First-principles data

1. KYTeSe (R3m): r²SCAN with spin–orbit coupling electronic band gap at the r2SCAN+SOC level 1.48 eV
2. Ca$_4$RhAu$_3$ (R-3m, #166): r²SCAN average volume per atom 22.5 Å³/atom
3. Mn$_2$Ni$_3$Si (P6$_3$/mmc, #194): r²SCAN modulus of the nickel nuclear quadrupole coupling e²Qq/h 11.1 MHz, highest Ni NQR frequency 5.59 MHz, silicon electric field gradient (V$_{zz}$) -4.33 ×10²¹ V/m², EFG asymmetry parameter η at the Si site 0.00
4. Hf2V4Ga3C3 (C2/c): r²SCAN E$_f$ -0.70 eV/atom
5. Zn$_4$(P$_2$Se$_6$)$_3$ (C2/m, #12): r²SCAN with spin–orbit coupling spin-orbit-induced spin splitting in the valence band 0.00 meV, spin-splitting parameter α of the valence band 0.00 eV Å, spin splitting of the conduction band 0.00 meV, conduction-band spin-splitting constant α 0.00 eV Å
6. VO(PO$_4$) (C2/m, #12): r²SCAN with spin–orbit coupling electronic band gap at the r2SCAN+SOC level 2.05 eV
7. Nb$_3$Fe$_8$Rh (P3m1, #156): r²SCAN unscreened plasma frequency 2.03 eV, RMS Fermi velocity 1.39 ×10⁵ m/s, ρ$_0$ × λ 18.4 ×10⁻¹⁶ Ω m², smallest intraband plasma frequency 1.76 eV, highest plasma frequency ω$_p$ in any direction 2.15 eV, ρ$_{0λ}$ along the best axis 16.5 ×10⁻¹⁶ Ω m²
8. RbCaScCl$_6$ (P-31c, #163): HSE computed direct gap E$_g$^dir 5.91 eV, computed band-gap energy (incl. SOC) 5.90 eV
9. Fe2Ni (Immm): r²SCAN unscreened Drude ħω_p 6.83 eV, minimum unscreened ħω_p over polarizations 6.56 eV, ħω of the lowest plasmon 12.30 eV, Q$_{LSP}$ (−ε′/ε″) at 633 nm 0.09, solar absorptance of an opaque sample 34 %, visible light transmittance of a 10 nm film 20 %
10. Rb$_2$CdPu$_3$O$_{12}$ (P1, #1): r²SCAN E$_f$ -2.30 eV/atom
11. Ba$_2$MgIr$_4$Ge$_4$ (Cmcm, #63): r²SCAN 5p-projected electron count per Ba site in the occupied bands 6.0, band center ε_5p − E$_F$ of occupied Ba states -13.37 eV, 5d-projected electron count per Ir site in the occupied bands 8.2, band center ε_5d − E$_F$ of occupied Ir states -2.76 eV, 4s-projected electron count per Ge site in the occupied bands 1.5, band center ε_4s − E$_F$ of occupied Ge states -8.93 eV
12. PrAg2Ge2 (I4/mmm): r²SCAN ρλ along the worst axis 23.5 ×10⁻¹⁶ Ω m²
13. CaNi$_6$Si$_4$ (P-6m2, #187): r²SCAN interband ε$_2$ at 3 eV 9.9, interband ε$_2$ at 5 eV 8.3
14. CaRuIn$_4$ (Cmcm, #63): r²SCAN calcium electric field gradient (V$_{zz}$) 2.14 ×10²¹ V/m², EFG asymmetry parameter η at the Ca site 0.10, modulus of the calcium nuclear quadrupole coupling e²Qq/h 2.11 MHz, highest Ca NQR frequency 0.453 MHz, ruthenium electric field gradient (V$_{zz}$) -4.05 ×10²¹ V/m², EFG asymmetry parameter η at the Ru site 0.34
15. TlY2F7 (Cmmm): r²SCAN VB1–VB2 splitting 0.70 eV
16. K$_3$Sm$_2$HoO$_6$ (C2/m, #12): r²SCAN (remark: 4f levels left out) computed energy gap 4.32 eV
17. LaTi$_2$Al$_{20}$ (Fd-3m, #227): r²SCAN average volume per atom 17.1 Å³/atom [experiment: volume = 17.52 Å³/atom (298 K, diffraction)]
18. Sr$_3$Al$_2$As$_4$ (C2/c, #15): r²SCAN+rVV10 electron density-of-states effective mass 0.88 m_0, effective density of states at the conduction band edge at 300 K 2.1e+19 cm^-3, CB1–CB2 separation 0.01 eV, hole effective mass m$_p$* 0.39 m_0, density of states effective mass of holes 0.50 m_0, effective density of states in the valence band at 300 K 8.9e+18 cm^-3
19. Y2Pd4CuGa3 (P-4m2): r²SCAN volume-specific absorption cross-section σ$_{abs}$/V of a small sphere in H₂O (400–700 nm) 27 μm²/μm³, volume-specific absorption cross-section σ$_{abs}$/V of a small sphere in H₂O (700–1350 nm) 4.4 μm²/μm³
20. LaRuGa3 (Pm-3m): r²SCAN nearest-neighbour Ru–Ga distance 2.37 Å, nearest-neighbour La–Ga distance 3.35 Å
21. Pu$_2$MnSi$_2$ (C2/m, #12): r²SCAN μ_Mn -3.62 Bohr magnetons
22. Ni$_3$Ti$_2$Te$_3$O$_{16}$ (Cm, #8): r²SCAN+U second-order elastic constant C$_{44}$ 39.0 GPa, second-order elastic constant C$_{55}$ 44.0 GPa, second-order elastic constant C$_{66}$ 70.7 GPa, second-order elastic constant C$_{15}$ 20.9 GPa, second-order elastic constant C$_{25}$ 10.9 GPa, second-order elastic constant C$_{35}$ 21.4 GPa
23. KYMo$_2$O$_8$ (Pbcn, #60): r²SCAN CBM effective mass 3.90 m_0
24. Pt$_4$SnSi (R-3m, #166): r²SCAN E$_f$ -0.56 eV/atom